Computed values

Calculations on chalcopyrite AlAgSe$_2$ (uniaxial strain ε = +1% along [001]) with PET-OMat-S (machine-learned potential) (remark: without LO-TO splitting) yield an ω$_{max}$(Γ) of 341 cm⁻¹.

Calculations on TiCuGeSi [P4/nmm] with GGA-PBEsol (remark: without LO-TO splitting) yield an ω$_{max}$(Γ) of 354 cm⁻¹.

With GFN1-xTB (tight binding), we obtain for α-Sn a cell volume per atom of 34.4 Å³/atom. In experiments on Sn (Fd-3m), the volume is 34.19 Å³/atom (diffraction).

With SCAN+rVV10, we obtain for AlV$_2$C MAX phase [#194] (uniaxial strain ε = +3% along [1-100]) a cell volume per atom of 11.9 Å³/atom.

Calculations on Pb3HgSeTe3 [Amm2] with HISS yield a calculated lowest direct bandgap of 1.144 eV, a m$_h$* (harmonic average over directions) of 0.174 m0, a polycrystalline shear modulus in the Voigt-Reuss-Hill approximation of 15.69 GPa, a VRH Young's modulus of 39.83 GPa, a Poisson's ratio (Voigt–Reuss–Hill average) of 0.270 and a polycrystalline longitudinal sound velocity of 2.498 km s⁻¹.

With r²SCAN, we obtain for Co$_2$LaSi$_2$ [#139] (lattice parameters set to LaOs$_2$Si$_2$ values) a mean nearest-neighbor separation of 2.524 Å and a mean distance between the cobalt site and the 4 closest atoms of 2.335 Å.

Calculations on BiGaO3 [Pmc21] with r²SCAN yield a formation energy from the elements of -1.66 eV per atom.

With LDA, we obtain for ordered YAgTe$_{0.5}$S$_{0.5}$Se [#8] an electron band mass of 0.35 m0.

Calculations on InAl3BiAs3 [Pm] with r²SCAN yield a mean distance between the bismuth site and the 4 closest atoms of 2.701 Å.

With GGA-PBEsol, we obtain for Zr$_3$N$_4$ [#166] (under biaxial strain of -1.6% in the (0001) plane) (remark: without LO-TO splitting) an ω$_{max}$(Γ) of 706 cm⁻¹.

With GGA-PBEsol, we obtain for SrLi$_2$K$_2$P$_2$ [#166] a bulk modulus B$_0$ of 9 GPa.

Calculations on Zn$_2$CdBeTe$_4$ [#160] with r²SCAN yield a min. optical phonon freq. at Γ (imag. as negative) of 28.89 cm⁻¹, a mean electronic dielectric constant ε$_∞$ of 7.549 and an isotropically averaged refractive index n(λ → ∞) of 2.748.